When Li2EuGeS4 (I-42m) is calculated with revPBE+D3, the lattice constant a is 6.449 Å and the cell parameter along the c axis is 7.428 Å. In experiments on it, a = 6.545, c = 7.696 Å (tetragonal, 173 K). We ran r2SCAN+D3 on Tl-2212 (Cu2CaBa2Tl2O8) and found that its lattice constant a is 3.830 Å and its cell parameter along the c axis is 29.825 Å. Measurements on Cu2CaBa2Tl2O8 (I4/mmm) find a = 3.856, c = 29.34 Å (Tl-2212, tetragonal I4/mmm, single crystal, X-ray diffraction). When HgTlCl3 (Pnma) is calculated with vdW-DF2, the lattice constant a is 9.544 Å, the lattice parameter b is 4.484 Å and the cell parameter along the c axis is 14.477 Å. Measurements on it find a = 9.16, b = 4.355, c = 14.04 Å (powder X-ray diffraction, on the paper's own axes). We ran GGA-PBEsol on chalcocyanite (CuSO4) and found that its lattice constant a is 8.351 Å, its lattice parameter b is 6.659 Å and its cell parameter along the c axis is 4.923 Å. Experiment gives it a = 8.396, b = 6.676, c = 4.827 Å (100 K, diffraction, on the paper's own axes). We ran LAK on MoF5 (C2/m) and found that its lattice constant a is 9.369 Å, its lattice parameter b is 14.094 Å, its cell parameter along the c axis is 4.916 Å and its β is 98.96 °. Experiment gives MoF5 (C2/m) a = 9.472, b = 14.12, c = 5.086 Å (single crystal, 100 K, single-crystal XRD, on the paper's own axes). When BaKB5O9 (P21/c) is calculated with revPBE+D3, the lattice constant a is 6.735 Å, the lattice parameter b is 14.586 Å, the cell parameter along the c axis is 8.461 Å and the β is 104.69 °. We ran revTPSS on hcp Tc (P63/mmc) and found that its lattice constant a is 2.726 Å and its cell parameter along the c axis is 4.373 Å. As measured, it has a = 2.74, c = 4.39 Å (hexagonal). When KAg2PS4 (I-42m) is calculated with SCAN, the lattice constant a is 6.597 Å and the cell parameter along the c axis is 8.238 Å. Measurements on it find a = 6.598, c = 8.155 Å (single crystal, 293 K, single-crystal X-ray diffraction). When Cs2ZnGe3Te8 (P212121) is calculated with vdW-DF3-opt2, the lattice constant a is 8.156 Å, the lattice parameter b is 12.981 Å and the cell parameter along the c axis is 18.805 Å. Measurements on Cs2ZnGe3Te8 (P212121) find a = 8.134, b = 13.114, c = 18.826 Å (293 K, diffraction, on the paper's own axes). When Be2C (Fm-3m) is calculated with revTPSS, the lattice constant a is 4.327 Å. In experiments on it, a = 4.342 Å (fluorite type). We ran HSE06 on orthorhombic GeS2 (Fdd2) (remark: it relaxed far from the starting structure) and found that its lattice constant a is 10.950 Å, its lattice parameter b is 22.794 Å and its cell parameter along the c axis is 8.325 Å. Measurements on GeS2 (Fdd2) find a = 11.66, b = 22.34, c = 6.86 Å (diffraction, on the paper's own axes). We ran r2SCAN+rVV10 on orthorhombic GeS (Pnma) and found that its lattice constant a is 10.574 Å, its lattice parameter b is 3.604 Å and its cell parameter along the c axis is 4.424 Å. In the lab, it shows a = 10.44, b = 3.65, c = 4.3 Å (diffraction, on the paper's own axes). We ran LAK on Sn2P2Se6 (P21/c) (remark: it relaxed far from the starting structure) and found that its lattice constant a is 7.047 Å, its lattice parameter b is 8.018 Å, its cell parameter along the c axis is 12.477 Å and its β is 124.06 °. Measurements on Sn2P2Se6 (P21/c) find a = 6.808, b = 7.682, c = 11.667 Å (single crystal, 293 K, single-crystal X-ray diffraction, on the paper's own axes). When Pr2Te4O11 (C2/c) is calculated with r2SCAN0, the lattice constant a is 12.681 Å, the lattice parameter b is 5.263 Å, the cell parameter along the c axis is 16.393 Å and the β is 105.23 °. When Nb2MgO6 (Pbcn) is calculated with LDA, the lattice constant a is 14.078 Å, the lattice parameter b is 5.632 Å and the cell parameter along the c axis is 4.973 Å. In experiments on Nb2MgO6 (Pbcn), a = 14.188, b = 5.7, c = 5.033 Å (diffraction, on the paper's own axes). We ran HSE06+D3 on B11 AuTi (P4/nmm) and found that its lattice constant a is 3.233 Å and its cell parameter along the c axis is 6.063 Å. Experimentally, it has a = 3.335, c = 6.028 Å. We ran revTPSS on filled skutterudite Fe4PrP12 and found that its lattice constant a is 7.743 Å. When Fe4PrP12 (Im-3) is measured, a = 7.815 Å (filled skutterudite). We ran revTPSS on In3La (Pm-3m) and found that its lattice constant a is 4.701 Å. As measured, it has a = 4.732 Å. We ran HSE06 on D022 TiAl3 (I4/mmm) and found that its lattice constant a is 3.817 Å and its cell parameter along the c axis is 8.597 Å. In the lab, it shows a = 3.84, c = 8.596 Å (tI8). When B2 AgMg is calculated with revPBE+D3, the lattice constant a is 3.241 Å. Experimentally, it has a = 3.302 Å (diffraction). We ran HSE06 on brannerite-type V2MgO6 (remark: it relaxed far from the starting structure) and found that its lattice constant a is 9.939 Å, its lattice parameter b is 3.499 Å, its cell parameter along the c axis is 6.932 Å and its β is 98.66 °. When it is measured, a = 9.279, b = 3.502, c = 6.731 Å (powder, X-ray diffraction, on the paper's own axes). We ran PBE0 on L12 Al3Sc (Pm-3m) and found that its lattice constant a is 4.086 Å. As measured, it has a = 4.104 Å (cubic). When hexagonal Pd2Ge (P-62m) is calculated with GGA-PBE, the lattice constant a is 6.762 Å and the cell parameter along the c axis is 3.506 Å. When it is measured, a = 6.712, c = 3.408 Å (Fe2P type). We ran BEEF-vdW on bcc Nb and found that its lattice constant a is 3.316 Å. As measured, it has a = 3.301 Å (bcc, 298 K).